Mg4S2I3Br [Cm]; r²SCAN+D3(BJ) (remark: doubtful); electron band mass 0.43 m₀
orthorhombic carbon ditelluride [Cmce, no. 64]; MS-B86bl; theoretical bandgap energy 0.61 eV
orthorhombic TiPtGe2 [Pmc21, no. 26], +3% strain along the [010] axis, no transverse cell relaxation; r2SCAN; theoretical bandgap energy 0.00 eV
trigonal GaAlPAs [P3m1, no. 156]; MS2; theoretical direct band gap 1.507 eV
Sr2TeSe2 [I4/mmm], at 2 GPa; HSE06; theoretical bandgap energy 1.53 eV
Ag2HgSiSeTe3 [P1]; PBEsol; average volume per atom 28.9 Å3/atom
trigonal Pb2SeTe [P3m1, no. 156]; HISS; theoretical direct band gap 1.566 eV; C11 42.69 GPa; C12 47.69 GPa; C13 10.39 GPa; C33 56.99 GPa; C44 9.92 GPa [measured: PbSe0.5Te0.5 (alloy, Fm-3m): band gap 0.3 eV (300 K, optical gap)]
tetragonal HgMn6Se7 [I-4m2, no. 119]; MACE-MPA-0 (machine-learned potential); Hill shear modulus 12.77 GPa; E_VRH 34.65 GPa; C11 61.54 GPa; C12 25.32 GPa; C13 34.58 GPa; C33 50.29 GPa
monoclinic PbTiGeO5 [C2/c, no. 15]; MS2; electron band mass 1.25 m₀
trigonal Co3CuInSb [P3m1, no. 156]; N12; net magnetic moment μ 0.15 μB per atom
orthorhombic GeSiO4 [Cmmm, no. 65]; r2SCAN; ΔH_f -2.33 eV atom⁻¹
Y2TiLi6 [P6/mmm]; PBEsol (remark: without LO-TO splitting); ω_max(Γ) 385 cm-1